{"compound": "CO2 (carbon dioxide)", "space_group": "Pnma, No. 62", "system": "under 2 GPa", "method": "r²SCAN+D3(BJ)", "volume [Å3/atom]": 12, "measured": "CO2 (Pa-3) at ambient pressure: volume = 14.82 Å³/atom (150 K, diffraction)"}
{"compound": "Fe8Al3", "space_group": "R-3m, No. 166", "system": "magnetic ordering: ferromagnetic", "method": "r2SCAN", "volume [Å3/atom]": 12}
{"compound": "MgB2O4", "space_group": "I4/m", "method": "LDA", "volume [Å3/atom]": 9}
{"compound": "BaSr2S3", "space_group": "C2/m, No. 12", "method": "HSE06", "volume [Å3/atom]": 29}
{"compound": "CsScMnBr6", "space_group": "P312, No. 149", "method": "PET-OMat-S (machine-learned potential)", "volume [Å3/atom]": 39}
{"compound": "WSeTe", "space_group": "P1, No. 1", "method": "r²SCAN+D3(BJ)", "volume [Å3/atom]": 24}
{"compound": "Zr2Mn3Ga", "space_group": "R-3m, No. 166", "system": "under 5 GPa", "method": "r2SCAN", "volume [Å3/atom]": 14}
{"compound": "AgGaS2 (silver gallium sulfide)", "space_group": "P3m1, No. 156", "system": "under uniaxial strain of -3% in the [11-20] direction", "method": "PBEsol", "volume [Å3/atom]": 18, "measured": "unstrained AgGaS2 (I-42d): volume = 21.15 Å³/atom (diffraction)"}
{"compound": "W2Si3Ge", "space_group": "Amm2, No. 38", "system": "under uniaxial strain of -2.4% in the [100] direction", "method": "PBEsol", "volume [Å3/atom]": 14}
{"compound": "Fe5SnAl4", "space_group": "P4/mmm, No. 123", "method": "SevenNet-l3i5 (machine-learned potential)", "volume [Å3/atom]": 13}
{"compound": "Xe", "space_group": "Fm-3m", "method": "rVV10", "volume [Å3/atom]": 54}
{"compound": "Rb5AuO2Se", "space_group": "P4/mmm", "method": "PBEsol", "volume [Å3/atom]": 32}